First-principles data

Crystal	Symmetry	Theory	Result	experiment
tetragonal lithium aluminum disulfide	I-42d, No. 122	PET-OMat-S (machine-learned potential)	C44 35.59 GPa; Poisson's ratio from the Hill-averaged bulk and shear moduli 0.276; polycrystalline P-wave velocity 6.199 km/s; isotropic aggregate V_S 3.447 km/s; Debye temperature from elastic wave velocities 420.4 K	-
tetragonal BaPbSn2O6	P4/mmm, No. 123	MACE-MPA-0 (machine-learned potential)	C44 77.47 GPa; Poisson's ratio from the Hill-averaged bulk and shear moduli 0.258; polycrystalline P-wave velocity 5.554 km/s; isotropic aggregate V_S 3.171 km/s; Debye temperature from elastic wave velocities 431.9 K	-
Mn4Co3Pt	P4/mmm	PET-OMat-S (machine-learned potential)	C44 107.3 GPa; Poisson's ratio from the Hill-averaged bulk and shear moduli 0.329; polycrystalline P-wave velocity 5.626 km/s; isotropic aggregate V_S 2.842 km/s; Debye temperature from elastic wave velocities 408.4 K	-
AlB2-type chromium diboride	-	MACE-MPA-0 (machine-learned potential)	C44 125.1 GPa; Poisson's ratio from the Hill-averaged bulk and shear moduli 0.219; polycrystalline P-wave velocity 9.407 km/s; isotropic aggregate V_S 5.645 km/s; Debye temperature from elastic wave velocities 948.9 K	C44 143.1 GPa (single crystal, 300 K, rectangular parallelepiped resonance), Poisson's ratio 0.206 (single crystal, 300 K, rectangular parallelepiped resonance), Debye temperature 545 K (calorimetric, low-temperature specific heat)
Ba2SrAlO	P4/mmm	MACE-MPA-0 (machine-learned potential)	C44 29.23 GPa; Poisson's ratio from the Hill-averaged bulk and shear moduli 0.223; polycrystalline P-wave velocity 3.952 km/s; isotropic aggregate V_S 2.359 km/s; Debye temperature from elastic wave velocities 246.5 K	-
trigonal Pb3Mg3SSe5	P3m1, No. 156	PET-OMat-S (machine-learned potential)	C44 36.50 GPa; Poisson's ratio from the Hill-averaged bulk and shear moduli 0.269; polycrystalline P-wave velocity 3.840 km/s; isotropic aggregate V_S 2.159 km/s; Debye temperature from elastic wave velocities 245.3 K	-
Ga4Al2As3Sb3	P3m1	SG4	C44 28.96 GPa; Poisson's ratio from the Hill-averaged bulk and shear moduli 0.275; empirically estimated Vickers hardness 4.820 GPa; polycrystalline P-wave velocity 4.540 km/s; isotropic aggregate V_S 2.530 km/s; Debye temperature from elastic wave velocities 284.6 K	-
tetragonal MoPt4Ni3	I4/mmm, No. 139	PET-OMat-S (machine-learned potential)	C44 109.9 GPa; Poisson's ratio from the Hill-averaged bulk and shear moduli 0.325; polycrystalline P-wave velocity 4.680 km/s; isotropic aggregate V_S 2.385 km/s; Debye temperature from elastic wave velocities 331.4 K	-